Simulation summary

- Ga2CuHf6 (P-62m, hexagonal), under 8 GPa pressure: CHGNet 0.3.0 (machine-learned potential) volume 18 Å³/atom
- Heusler TiCo2Al (Fm-3m), +2% uniaxial strain along [001]: DFT (r2SCAN) volume 12 Å³/atom
- NbZrRuN2 (R3m, rhombohedral): DFT (r2SCAN) volume 12 Å³/atom
- Ni2LaSi2N (P4/mmm, tetragonal): DFT-PBEsol volume 14 Å³/atom
- C14H12F12I2N2 (P-1, triclinic), under 6 GPa pressure: rVV10 volume 9 Å³/atom; vs observed: C14H12F12I2N2 (P-1) at ambient pressure: volume 12.08 Å³/atom (90 K, diffraction)
- Ga2CS (I-42d, tetragonal): DFT (LDA) volume 16 Å³/atom
- Br (C2/m, monoclinic), under 6 GPa pressure: HSE06+D3(BJ) volume 25 Å³/atom; vs observed: Br (Cmce) at ambient pressure: volume 31.89 Å³/atom (5 K, diffraction)
- A15 IrNb3, +1.2% biaxial strain parallel to (111): rMS-RPBEl volume 17 Å³/atom; vs observed: unstrained IrNb3 (Pm-3n): volume 16.89 Å³/atom (diffraction)
- Cd6SSe3Te2 (P3m1, trigonal): PET-OMAD-S (machine-learned potential) volume 23 Å³/atom
- Cr4Mo2NbZrC4 (I4mm, tetragonal), under 2.5 GPa pressure: hybrid DFT (HSE06) volume 11 Å³/atom
- SnBr2 (P42/mnm): rev-vdW-DF2 volume 36 Å³/atom
- BaSr3Au4Si4 (C2/m): DFT-PBEsol volume 25 Å³/atom
- HgLiRbSe2 (I-4m2, tetragonal): DFT-PBEsol (remark: doubtful) volume 26 Å³/atom
- Al4SiC4 (P63mc), at 1.5 GPa: hybrid DFT (HSE06) volume 11 Å³/atom; vs observed: Al4SiC4 (P63mc) at ambient pressure: volume 11.20 Å³/atom (298 K, diffraction)
- RuLaN2 (P3_121, trigonal): MACE-MPA-0 (machine-learned potential) volume 16 Å³/atom
- AlGa3P3As (Pmm2, orthorhombic): PET-MAD-S 1.6 (machine-learned potential) volume 21 Å³/atom
- CClN (I4mm), at 4 GPa: PET-OMAD-S+D3(BJ) (machine-learned potential) volume 17 Å³/atom; vs observed: CClN (Pmmn) at ambient pressure: volume 21.63 Å³/atom (diffraction)
- GaCo4Mn3 (I4/mmm, tetragonal): MACE-MPA-0 (machine-learned potential) volume 12 Å³/atom
- IrMo4 (I4/m, tetragonal): hybrid DFT (HSE06) volume 15 Å³/atom
- Y3Sc3Al2N8 (R3m): PET-OMat-S (machine-learned potential) volume 12 Å³/atom
- CV2 (P-3m1), +1% biaxial strain in the (11-20) plane: DFT (r2SCAN) volume 11 Å³/atom; vs observed: unstrained CV2 (Pbcn): volume 10.99 Å³/atom (diffraction)
- Al5Pt3Ti (Imm2, orthorhombic): PET-OMAD-S (machine-learned potential) volume 17 Å³/atom
- NbCuO3 (P2_1/c, monoclinic), +2% biaxial strain parallel to (001): MACE-MPA-0+D3(BJ) (machine-learned potential) volume 12 Å³/atom; vs observed: unstrained NbCuO3 (C2/m): volume 13.54 Å³/atom (diffraction)
- SnCuS3 (P2_1/m, monoclinic): rev-vdW-DF2 volume 22 Å³/atom